{"formula": "LiAg4Cl5", "sg": "P-1", "xc": "B3LYP", "calculated band gap [eV]": 3.2}
{"formula": "BiSbSeTe2", "sg": "C2/m", "case": "2D slab, 1 layer thick", "xc": "HSE06@PBE", "calculated band gap [eV]": 1.1}
{"formula": "ordered Cd0.5Hg0.5Te", "sg": "P-4m2", "xc": "LDA", "calculated band gap [eV]": 0.0}
{"formula": "boron nitride", "sg": "P-6m2", "case": "2D slab, 3 layers thick", "xc": "SCAN", "calculated band gap [eV]": 4.9, "lab value": "BN (P-6m2): optical gap 5.83 eV (film, 1 layer, UV-vis absorption)"}
{"formula": "MgZnSiO4", "sg": "C2/m", "xc": "HSE06@PBE", "calculated band gap [eV]": 5.3}
{"formula": "Y2TaNbO8", "sg": "C2", "xc": "r2SCAN", "calculated band gap [eV]": 4.2}
{"formula": "AuYS2", "sg": "P3m1", "xc": "RPBE", "remark": "doubtful: the gap is so narrow that the bands may be crossed or inverted", "calculated band gap [eV]": 0.1}
{"formula": "α-HGaO2", "case": "(010) slab, slab thickness = 4.5 Å", "xc": "HSE06@PBE", "calculated band gap [eV]": 4.6, "lab value": "HGaO2 (Pnma): band gap 5.27 eV (film)"}
{"formula": "Ba3GaN3", "case": "(0001) film, about 8 Å thick (on the ordered crystal's own axes), with Al for the outermost Ga", "xc": "PBEsol", "calculated band gap [eV]": 0.6}
{"formula": "stannous fluoride", "sg": "Fm-3m", "xc": "HSE06@PBE", "calculated band gap [eV]": 4.3}
{"formula": "tetragonal perovskite lead titanate", "xc": "GW (G0W0@PBE)", "calculated band gap [eV]": 3.3}
{"formula": "zinc-blende AlP", "sg": "F-43m", "case": "(110) surface, 11.6 Å film", "xc": "HSE06@PBE", "calculated band gap [eV]": 2.0, "lab value": "bulk AlP (F-43m): band gap 2.5 eV"}